- copper(II) chloride [P4/mmm]: PBE+D3(BJ) V/N 25.0 Å³ per atom [observed: CuCl2 (C2/m): volume 21.92 Å³/atom (diffraction)]
- ZrNiGe₂Si₂ [C2], using the TiNiGe₂Si₂ cell parameters: DFT-PBEsol D(E) averaged from about 0.2 eV below to about 0.2 eV above E_F 0.471 states/eV per atom
- niobium [Im3̄m]: DFT (r2SCAN) D(E) averaged from about 0.2 eV below to about 0.2 eV above E_F 1.448 states/eV per atom, Fermi velocity averaged over the Fermi surface 5.855 10⁵ m/s
- germanium monosulfide, atomically thin sheet, +1.5% uniaxial strain along the shortest lattice vector, other dimensions fixed: PBE+D3 ionization potential 5.13 eV
- TiSi₃O₈ [P3m1], using the GeSi₃O₈ cell parameters: DFT-PBE computed energy band gap 4.47 eV
- MgAl₂SnO₆ [P3̄m1]: PBE+D3(BJ) lattice constant a 3.100 Å, c lattice constant 13.54 Å, calculated density 4.318 g/cm3, mean distance to the closest neighbouring atom 1.890 Å, shortest center-to-vertex distance in the Mg coordination polyhedron 2.100 Å, first-shell Mg bond distance (max.) 2.100 Å
- TiPtS4 [P2/m]: r2SCAN+rVV10 formation energy -0.97 eV atom⁻¹
- Co₂Cu [P3̄m1]: PET-OMat-S (machine-learned potential) formation energy 0.08 eV atom⁻¹
- NaLiClI [R3m], external pressure of 2 GPa: DFT-PBE volumetric change -7.749 %
- Pb₂HfSnO₆ [P4/mmm]: DFT (LDA) average electron effective mass 0.28 m0
- indium vanadate-V: DFT-PBEsol formation energy -2.08 eV atom⁻¹
- HfZrN₂O [Cm], +4.5% biaxial (010) strain at constant perpendicular cell length: HSE06@PBE computed minimum direct band gap 3.272 eV